Calculated properties

| crystal | symmetry | case | method | remark | result | lab value |
|---|---|---|---|---|---|---|
| MnTaO2Se2 | Cmmm | - | GGA-PBEsol | - | near-Fermi-level density of states (DOS, window half-width ≈ 0.4 eV) 0.288 states/eV per atom; maximum spin magnetic moment on a single atom 3.543 μB | - |
| Sc2SeTe2 | - | sheet | PET-OMat-S (machine-learned potential) | - | ΔEf -1.33 eV per atom | - |
| PbCdCs2Br6 | P4/mmm | +1.5% biaxial strain in the (100) plane | PET-MAD-S 1.6 (machine-learned potential) | - | average volume per atom 39.0 A^3/atom | - |
| monteponite (CdO) | - | at 6 GPa | GGA-PBE | - | average volume per atom 13.1 A^3/atom | CdO (Fm-3m) at ambient pressure: volume = 12.94 Å³/atom (diffraction) |
| VAsBr | P3m1 | -2% uniaxial strain along [1-100] | optB88-vdW | - | net magnetic moment μ 0.23 μB/atom | - |
| AlCo | P213 | - | MACE-MPA-0 (machine-learned potential) | - | average volume per atom 12.1 A^3/atom | - |
| NiPd2CoGe4 | Pm | -1% biaxial strain in the (001) plane | r2SCAN+rVV10 | - | near-Fermi-level density of states (DOS, window half-width ≈ 0.2 eV) 0.306 states/eV per atom | - |
| SiGe | P-6m2 | -1.5% biaxial strain in the (10-10) plane, other dimensions held | GGA-PBE | without LO-TO splitting | top zone-centre optical mode 473 cm-1 | Si0.5Ge0.5 (diamond-type random alloy, Fd-3m): highest zone-centre phonon = 490 cm⁻¹ (film, 300 K, Raman scattering) |
| NbFeS4 | Cmmm | - | GGA-PBEsol | - | net magnetic moment μ 0.00 μB/atom | - |
| ZrHfSrBaO6 | F-43m | - | r²SCAN | - | ΔEf -3.60 eV per atom | - |
| TaMoSe2Te2 | P3m1 | - | LDA | - | near-Fermi-level density of states (DOS, window half-width ≈ 0.2 eV) 0.523 states/eV per atom | - |
| MgPbSeTe | P3m1 | at 3 GPa | CHGNet 0.3.0 (machine-learned potential) | - | average volume per atom 31.4 A^3/atom | - |
| beta-SnSe | - | -2% biaxial strain in the (010) plane | rev-vdW-DF2 | - | energy relative to the unstrained structure 8.578 meV/atom; avg. in-plane stress (+ = tension) -2.457 GPa | - |
| Rh3ErC | Pm-3m | - | GGA-PBEsol | - | lowest optical phonon frequency at Γ (imaginary shown as negative) 104.9 cm-1 | - |
| ordered Sn0.25Ge0.75Te | Cm | +1.2% biaxial strain in the (001) plane | GGA-PBEsol | - | unit cell dimension a 7.531 Å; unit-cell edge length b 4.271 Å; cell length c 13.99 Å; ρ_calc 6.365 g/cm^3; mean nearest-neighbour (NN) spacing 2.847 Å; minimum first-shell coordination distance d_min of Ge 2.808 Å | - |
| ZrTaNb2N4 | P3m1 | +1.2% biaxial strain in the (0001) plane | r²SCAN | - | relative change in the (0001) interplanar spacing -0.560 % | - |